Within r2SCAN+rVV10, monoclinic CuCl2 (space group C2/c, #15) is found to have a volume per atom of 20.5 Å³/atom. Experiment gives CuCl2 (C2/m) a volume of 21.92 Å³/atom (diffraction).

cubic AuBe5 (space group F-43m, #216) was studied in r2SCAN meta-GGA, where its volume per atom equals 9.4 Å³/atom. Measurements on AuBe5 (F-43m) find a volume of 9.44 Å³/atom (diffraction).

Rb2NaLiO2 (space group P4/nmm) was studied in r2SCAN meta-GGA, where its calculated minimum direct band gap equals 2.92 eV.

monoclinic Bi2O5 (space group C2/c, #15) (spin polarization neglected) was studied in DFT (PBE), where its density equals 8.33 g/cm^3, its atomisation energy per atom equals 3.58 eV atom⁻¹ and its total density of states (TDOS) at EF equals 0.13 per eV per atom.

tetragonal Y2MgCu2 (space group P4/mbm, #127) was studied in DFT (PBE), where its density equals 5.02 g/cm^3, its ΔE vs. competing phases equals -12 meV per atom, its atomisation energy per atom equals 3.64 eV atom⁻¹ and its total density of states (TDOS) at EF equals 1.10 per eV per atom.

monoclinic Co2PtO5 (space group C2/c, #15) was studied in r2SCAN+U, where its largest atomic magnetic moment equals 2.82 μ_B, its spontaneous magnetization equals 0.00 T and its energy by which FM order is favored over the best competing order equals -105 meV per magnetic atom.

Within r2SCAN+U, rutile FeO2 is found to have a largest atomic magnetic moment of 3.28 μ_B, a spontaneous magnetization of 0.00 T and an energy by which FM order is favored over the best competing order of -101.2 meV per magnetic atom.

trigonal TiCl (space group P-3m1, #164) was studied in vdW-DF-cx, where its density equals 3.76 g/cm^3 and its total density of states (TDOS) at EF equals 0.85 per eV per atom.

Within DFT (PBE), trigonal LiTiTe2 (space group P-3m1, #164) is found to have a calculated VBM–CBM gap of 0.00 eV.

Within DFT (PBE), tetragonal LuFe8Co4 (space group I4/mmm, #139) is found to have a net magnetic moment μ of 1.99 μB per atom.

Within r2SCAN+U, orthorhombic Co5O8 (space group Cmc21, #36) is found to have a largest atomic magnetic moment of 2.42 μ_B and a spontaneous magnetization of 0.00 T.

Within derived from a Pourbaix diagram (r2SCAN, with tabulated energies of ions and oxides), tetragonal NiTeI (space group P42/mmc, #131) is found to have a maximum aqueous decomposition free energy per nickel atom between −0.2 and 0.2 V at pH 0 of 1.43 eV.

Within DFT (PBE), tetragonal LiAlS2 (space group I-42d, #122) is found to have a density of 2.02 g/cm^3, a ΔE vs. competing phases of 2 meV per atom and an atomisation energy per atom of 4.08 eV atom⁻¹.

YIn3Cl6 (space group P21/c) was studied in G₀W₀@r2SCAN, where its calculated smallest vertical QP gap minus fundamental QP gap (G₀W₀ without e–h interaction) equals 0.20 eV.

K2S2O8 (space group P-1) was studied in r2SCAN meta-GGA, where its E_form equals -1.58 eV atom⁻¹. Measurements on it find a formation enthalpy of -1903 kJ/mol, or -1.644 eV/atom (298 K, solution calorimetry).

orthorhombic Re2P (space group Pnma, #62) (spin polarization neglected) was studied in r2SCAN meta-GGA, where its bulk modulus K equals 316 GPa. In experiments on Re2P (Pnma), the bulk modulus is 304 GPa (powder).

tetragonal Ce2Co5P3 (space group P4mm, #99) was studied in r2SCAN meta-GGA, where its largest atomic magnetic moment equals 1.61 μ_B, its spontaneous magnetization equals 0.07 T and its abs(P(EF)) equals 65 %.

Within r2SCAN meta-GGA, Cu2Cd3Ni2O8 (space group C2/m) is found to have a calculated VBM–CBM gap of 0.61 eV.

trigonal Tm4O5Te (space group P-3m1, #164) was studied in r2SCAN meta-GGA, where its E_form equals -3.54 eV atom⁻¹.

Within HSE06 hybrid DFT, pyrite-type NiAs2 is found to have a calculated VBM–CBM gap of 0.00 eV. When NiAs2 (β, rammelsbergite, marcasite type, Pnnm) is measured, the band gap is 0.05 eV (ceramic, approximate thermal gap from 400-500 K data, sintered sample, resistivity versus temperature).

monoclinic MnFeTeO6 (space group Pc, #7) was studied in r2SCAN+U, where its net magnetic moment μ equals 0.11 μB per atom.

Within r2SCAN meta-GGA, rhombohedral Fe3Ni3Si2 (space group R3m, #160) is found to have an E_form of -0.31 eV atom⁻¹.

Within r2SCAN meta-GGA, monoclinic U2Mn3FeGe4 (space group C2/m, #12) is found to have an E_form of -0.35 eV atom⁻¹.

trigonal Ba2SrAu2Pb (space group P-3m1, #164) was studied in DFT (PBE), where its E_form equals -0.65 eV atom⁻¹.

Within r2SCAN meta-GGA, LuTiSiH (space group P4/nmm) is found to have a largest atomic magnetic moment of 0.66 μ_B, a spontaneous magnetization of 0.17 T, an abs(P(EF)) of 9 % and an energy by which FM order is favored over the best competing order of 6 meV per magnetic atom.

Within HSE06 hybrid DFT, monoclinic Cs2NiSe6 (space group C2/m, #12) is found to have a calculated minimum direct band gap of 1.39 eV.

Within HSE06 hybrid DFT, cubic Cs2ThTeO6 (space group Fm-3m, #225) is found to have a calculated VBM–CBM gap of 4.43 eV.

Within r2SCAN+rVV10, orthorhombic BaAu2SnS4 (space group C2221, #20) is found to have a volume per atom of 25.2 Å³/atom.

Within r2SCAN+U, triclinic Li3Cr2O5 (space group P1, #1) is found to have a largest atomic magnetic moment of 2.36 μ_B and a spontaneous magnetization of 0.00 T.

orthorhombic Cr2VMoO8 (space group Imm2, #44) was studied in r2SCAN+U, where its largest atomic magnetic moment equals 2.39 μ_B, its spontaneous magnetization equals 0.66 T and its energy by which FM order is favored over the best competing order equals 16 meV per magnetic atom.

Within r2SCAN+rVV10, orthorhombic RbBe2CN3 (space group Amm2, #38) is found to have a calculated VBM–CBM gap of 1.92 eV.

monoclinic CsCuFeF6 (space group P21, #4) was studied in r2SCAN+rVV10, where its maximum spin polarization of the current over all directions equals 0.0 %, its maximum altermagnetic splitting ΔE_max equals 0.00 eV, its avg. altermagnetic splitting ΔE_avg equals 0.000 eV and its energy of the lowest non-altermagnetic order relative to the lowest altermagnetic order equals -10.5 meV per magnetic atom.